Calculated properties

Calculations on Sn (space group I4/mmm) with GGA-PBE yield a V/N of 39.5 Å^3/atom. Experiment gives Sn (I41/amd) a volume of 27.06 Å³/atom (298 K, diffraction). With GGA-PBE, we obtain for CrNbCN (space group R3m) a V/N of 10.1 Å^3/atom. Calculations on CaP6 (space group Pm-3m) with MS2 yield a V/N of 28.7 Å^3/atom. With GGA-PBEsol, we obtain for C14 ZrOs2 (ε_biax = -1.2% in the (0001) plane) a V/N of 16.3 Å^3/atom. Experiment gives unstrained ZrOs2 (P63/mmc) a volume of 16.57 Å³/atom (diffraction). Calculations on GaAl2P2As (space group Cm) with SevenNet-0 (machine-learned potential) yield a V/N of 21.7 Å^3/atom. With r²SCAN, we obtain for Ge2SSe3 (space group C2) (+0.8% uniaxial strain along [001]) a V/N of 27.4 Å^3/atom. Calculations on ordered GaP0.25As0.75 (space group P3m1) (external pressure of 6 GPa) with GFN1-xTB (tight binding) yield a V/N of 21.7 Å^3/atom. With GGA-PBEsol, we obtain for PdNiGe2 (space group Pmn21) ([001] axis strained uniaxially by +4.5%) a V/N of 14.7 Å^3/atom. Calculations on Ga4TeSeS2 (space group P3m1) (ε_biax = -0.8% in the (0001) plane) with PBE+D3(BJ) yield a V/N of 24.1 Å^3/atom. Calculations on tetrataenite (NiFe) (initial space group Cmmm) with GGA-PBE yield a V/N of 11.3 Å^3/atom. As measured, it has a volume of 11.49 Å³/atom (diffraction). Calculations on Ga2Al2N3Sb (space group Pm) with GGA-PBEsol yield a V/N of 15.4 Å^3/atom. With GGA-PBEsol, we obtain for InSbPAs (space group Pmm2) (+1.5% biaxial strain in the (010) plane) a V/N of 22.9 Å^3/atom.